Computed values

[r²SCAN] AsPO₅ (P2₁2₁2₁, orthorhombic), at 600 kelvin: lattice thermal conductivity (a) = 7.0 W/(m K), lattice thermal conductivity (b) = 2.6 W/(m K), lattice thermal conductivity (c) = 3.7 W/(m K)
[r²SCAN+U] FeVSbO₆ (P4₂nm, tetragonal), at 600 kelvin: lattice thermal conductivity (a) = 6.3 W/(m K), lattice thermal conductivity (b) = 6.3 W/(m K), lattice thermal conductivity (c) = 7.2 W/(m K)
[r²SCAN+U] BaCuFeF₇ (Cc, monoclinic), at 300 kelvin: lattice thermal conductivity (a) = 1.5 W/(m K), lattice thermal conductivity (b) = 1.4 W/(m K), lattice thermal conductivity (c) = 1.3 W/(m K)
[r²SCAN] BaNd₂PtO₅ (P4/mbm, tetragonal), at 600 kelvin: lattice thermal conductivity = 1.7 W/(m K), isotopically pure lattice thermal conductivity = 1.7 W/(m K), lattice thermal conductivity in 100 nm grains = 1.6 W/(m K), lattice thermal diffusivity = 0.67 mm²/s, isochoric heat capacity = 2.60 MJ/(m³ K), heat capacity weighted anharmonic linewidth percent of frequency = 6.7
[r²SCAN] melanothallite (Cu₂OCl₂), at 600 kelvin: lattice thermal conductivity (a) = 1.9 W/(m K), lattice thermal conductivity (b) = 2.7 W/(m K), lattice thermal conductivity (c) = 1.2 W/(m K)
[r²SCAN+rVV10] In₂GeSe (I-42d, tetragonal), at 600 kelvin: lattice thermal conductivity (a) = 2.8 W/(m K), lattice thermal conductivity (b) = 2.8 W/(m K), lattice thermal conductivity (c) = 2.7 W/(m K)
[r²SCAN] Gd₃InO₆ (Cmc2₁, orthorhombic), at 300 kelvin: lattice thermal conductivity = 4.2 W/(m K), isotopically pure lattice thermal conductivity = 4.2 W/(m K), lattice thermal conductivity in 100 nm grains = 2.7 W/(m K), lattice thermal diffusivity = 1.8 mm²/s, isochoric heat capacity = 2.37 MJ/(m³ K), heat capacity weighted anharmonic linewidth percent of frequency = 2.2
[r²SCAN+rVV10] BaMnSiSe₄ (P2₁/m, monoclinic), at 300 kelvin: lattice thermal conductivity = 0.82 W/(m K), isotopically pure lattice thermal conductivity = 0.83 W/(m K), lattice thermal conductivity in 100 nm grains = 0.71 W/(m K), lattice thermal diffusivity = 0.56 mm²/s, isochoric heat capacity = 1.47 MJ/(m³ K), heat capacity weighted anharmonic linewidth percent of frequency = 5.6
[r²SCAN] NbO2 (C2), at 300 K (remark: metallic, and in good metals electrons carry most of the heat; the lattice part leaves out scattering by electrons, so may be too high): lattice thermal conductivity = 6.1 W/(m K), isotopically pure lattice thermal conductivity = 6.1 W/(m K), lattice thermal conductivity in 100 nm grains = 4.1 W/(m K), lattice thermal diffusivity = 2.5 mm²/s, isochoric heat capacity = 2.47 MJ/(m³ K), heat capacity weighted anharmonic linewidth percent of frequency = 1.9 [experiment: NbO2 (I41/a): thermal conductivity = 3 W/(m K) (film, 68 nm, in the basal plane, 295 K, time-domain thermoreflectance)]
[r²SCAN] ZrS₂ (Fd-3m, cubic), at 600 kelvin: lattice thermal conductivity = 2.4 W/(m K), isotopically pure lattice thermal conductivity = 2.4 W/(m K), lattice thermal conductivity in 100 nm grains = 1.7 W/(m K), lattice thermal diffusivity = 1.4 mm²/s, isochoric heat capacity = 1.69 MJ/(m³ K), heat capacity weighted anharmonic linewidth percent of frequency = 7.1
[r²SCAN] Ti₂Pt₂AlSb (I-42d, tetragonal), at 600 kelvin: lattice thermal conductivity = 7.3 W/(m K), isotopically pure lattice thermal conductivity = 7.3 W/(m K), lattice thermal conductivity in 100 nm grains = 4.1 W/(m K), lattice thermal diffusivity = 3.4 mm²/s, isochoric heat capacity = 2.15 MJ/(m³ K), heat capacity weighted anharmonic linewidth percent of frequency = 1.2
[r²SCAN+U] Fe2GeO4 (I41/a), at 300 K: lattice thermal conductivity (a) = 14 W/(m K), lattice thermal conductivity (b) = 14 W/(m K), lattice thermal conductivity (c) = 13 W/(m K)
[r²SCAN+rVV10] Ba₃Al₂As₄ (Pnma, orthorhombic), at 600 kelvin: lattice thermal conductivity = 0.68 W/(m K), isotopically pure lattice thermal conductivity = 0.68 W/(m K), lattice thermal conductivity in 100 nm grains = 0.57 W/(m K), lattice thermal diffusivity = 0.48 mm²/s, isochoric heat capacity = 1.41 MJ/(m³ K), heat capacity weighted anharmonic linewidth percent of frequency = 3.9
[r²SCAN] Nb₃B₄ (Immm, orthorhombic), at 600 kelvin (remark: metallic, and in good metals electrons carry most of the heat; by r2SCAN, their part is 74 W/(m K) at 300 K; the lattice part leaves out scattering by electrons, so may be too high): lattice thermal conductivity (a) = 39 W/(m K), lattice thermal conductivity (b) = 36 W/(m K), lattice thermal conductivity (c) = 23 W/(m K)
[r²SCAN] BaCa2Y6O12 (P-6), at 300 K: lattice thermal conductivity (a) = 2.3 W/(m K), lattice thermal conductivity (b) = 2.3 W/(m K), lattice thermal conductivity (c) = 5.5 W/(m K)
[r²SCAN+U] MgZnMnO4 (Imma), at 300 K: lattice thermal conductivity = 20 W/(m K), isotopically pure lattice thermal conductivity = 20 W/(m K), lattice thermal conductivity in 100 nm grains = 10 W/(m K), lattice thermal diffusivity = 6.6 mm²/s, isochoric heat capacity = 2.95 MJ/(m³ K), heat capacity weighted anharmonic linewidth percent of frequency = 0.89
[r²SCAN+rVV10] CdSnSbP (Cc), at 300 K: lattice thermal conductivity (a) = 6.2 W/(m K), lattice thermal conductivity (b) = 5.9 W/(m K), lattice thermal conductivity (c) = 6.2 W/(m K)
[r²SCAN] TaPt₂ (Cmcm, orthorhombic), at 600 kelvin (remark: metallic, and in good metals electrons carry most of the heat; by r2SCAN, their part is 32 W/(m K) at 300 K; the lattice part leaves out scattering by electrons, so may be too high): lattice thermal conductivity = 1.4 W/(m K), isotopically pure lattice thermal conductivity = 1.4 W/(m K), lattice thermal conductivity in 100 nm grains = 1.2 W/(m K), lattice thermal diffusivity = 0.54 mm²/s, isochoric heat capacity = 2.55 MJ/(m³ K), heat capacity weighted anharmonic linewidth percent of frequency = 5.9
[r²SCAN] Ti₂Ni₂GeSb (I-42d, tetragonal), at 300 kelvin (remark: metallic, and in good metals electrons carry most of the heat; the lattice part leaves out scattering by electrons, so may be too high): lattice thermal conductivity = 9.7 W/(m K), isotopically pure lattice thermal conductivity = 10 W/(m K), lattice thermal conductivity in 100 nm grains = 5.9 W/(m K), lattice thermal diffusivity = 4.1 mm²/s, isochoric heat capacity = 2.39 MJ/(m³ K), heat capacity weighted anharmonic linewidth percent of frequency = 0.59
[r²SCAN+rVV10] MgTe (R3m, rhombohedral), at 300 kelvin: lattice thermal conductivity = 12 W/(m K), isotopically pure lattice thermal conductivity = 12 W/(m K), lattice thermal conductivity in 100 nm grains = 5.2 W/(m K), lattice thermal diffusivity = 9.9 mm²/s, isochoric heat capacity = 1.16 MJ/(m³ K), heat capacity weighted anharmonic linewidth percent of frequency = 0.89
[r²SCAN] 6H-perovskite Ba₃ZnRu₂O₉, at 600 kelvin: lattice thermal conductivity (a) = 1.7 W/(m K), lattice thermal conductivity (b) = 1.7 W/(m K), lattice thermal conductivity (c) = 1.8 W/(m K)
[r²SCAN+U] HfMoO₄ (C2/m, monoclinic), at 600 kelvin: lattice thermal conductivity = 11 W/(m K), isotopically pure lattice thermal conductivity = 11 W/(m K), lattice thermal conductivity in 100 nm grains = 8.0 W/(m K), lattice thermal diffusivity = 3.6 mm²/s, isochoric heat capacity = 3.16 MJ/(m³ K), heat capacity weighted anharmonic linewidth percent of frequency = 3.1
[r²SCAN+U] Na₂CoGeO₄ (Pmn2₁, orthorhombic), at 300 kelvin: lattice thermal conductivity = 9.7 W/(m K), isotopically pure lattice thermal conductivity = 9.8 W/(m K), lattice thermal conductivity in 100 nm grains = 6.4 W/(m K), lattice thermal diffusivity = 4.0 mm²/s, isochoric heat capacity = 2.44 MJ/(m³ K), heat capacity weighted anharmonic linewidth percent of frequency = 1.7
[r²SCAN+rVV10] PtS₂ (R-3m, rhombohedral), at 600 kelvin: lattice thermal conductivity (a) = 56 W/(m K), lattice thermal conductivity (b) = 56 W/(m K), lattice thermal conductivity (c) = 0.80 W/(m K)
[r²SCAN+rVV10] ordered Ga₀.₅Al₀.₅Sb (R3m, rhombohedral), at 600 kelvin: lattice thermal conductivity = 17 W/(m K), isotopically pure lattice thermal conductivity = 17 W/(m K), lattice thermal conductivity in 100 nm grains = 6.3 W/(m K), lattice thermal diffusivity = 12 mm²/s, isochoric heat capacity = 1.41 MJ/(m³ K), heat capacity weighted anharmonic linewidth percent of frequency = 1.1
[r²SCAN+rVV10] MoO(P₂O₇) (C2/m, monoclinic), at 300 kelvin: lattice thermal conductivity = 5.1 W/(m K), isotopically pure lattice thermal conductivity = 5.1 W/(m K), lattice thermal conductivity in 100 nm grains = 3.9 W/(m K), lattice thermal diffusivity = 2.3 mm²/s, isochoric heat capacity = 2.21 MJ/(m³ K), heat capacity weighted anharmonic linewidth percent of frequency = 2.1
[r²SCAN] La₂MgTiO₆ (P2₁/c, monoclinic), at 300 kelvin: lattice thermal conductivity (a) = 4.7 W/(m K), lattice thermal conductivity (b) = 3.8 W/(m K), lattice thermal conductivity (c) = 4.7 W/(m K)
[r²SCAN] InNbTeO₅(TeO₃) (Pca2₁, orthorhombic), at 600 kelvin: lattice thermal conductivity (a) = 1.3 W/(m K), lattice thermal conductivity (b) = 0.76 W/(m K), lattice thermal conductivity (c) = 1.6 W/(m K)
[r²SCAN+rVV10] Ca5MgSe6 (C2/m), at 300 K: lattice thermal conductivity (a) = 6.8 W/(m K), lattice thermal conductivity (b) = 6.4 W/(m K), lattice thermal conductivity (c) = 6.8 W/(m K)
[r²SCAN+rVV10] ordered Mg₀.₅Zn₀.₅Te (Pmn2₁, orthorhombic), at 300 kelvin: lattice thermal conductivity = 11 W/(m K), isotopically pure lattice thermal conductivity = 11 W/(m K), lattice thermal conductivity in 100 nm grains = 4.3 W/(m K), lattice thermal diffusivity = 8.5 mm²/s, isochoric heat capacity = 1.28 MJ/(m³ K), heat capacity weighted anharmonic linewidth percent of frequency = 1.0
[r²SCAN] La3(TeO6)(BO3) (P63), at 300 K: lattice thermal conductivity (a) = 2.3 W/(m K), lattice thermal conductivity (b) = 2.3 W/(m K), lattice thermal conductivity (c) = 3.2 W/(m K)
[r²SCAN+U] MnTi(PO₄)₂ (P2₁/m, monoclinic), at 600 kelvin: lattice thermal conductivity = 2.9 W/(m K), isotopically pure lattice thermal conductivity = 2.9 W/(m K), lattice thermal conductivity in 100 nm grains = 2.4 W/(m K), lattice thermal diffusivity = 1.0 mm²/s, isochoric heat capacity = 2.94 MJ/(m³ K), heat capacity weighted anharmonic linewidth percent of frequency = 3.9